According to PBEsol+D3, Rb2SnF6 (No. 225) has a ΔEf of -2.84 eV/atom.

As measured, In0.75Ga0.25P (P63mc) has a band gap of 1.6 eV (nanostructure, 10 K, photoluminescence assigned to band-to-band emission). At the HSE06@PBE level, ordered In0.75Ga0.25P (No. 115) (biaxial ε∥ = -0.8%, (001) plane) shows a calculated bandgap of 1.33 eV.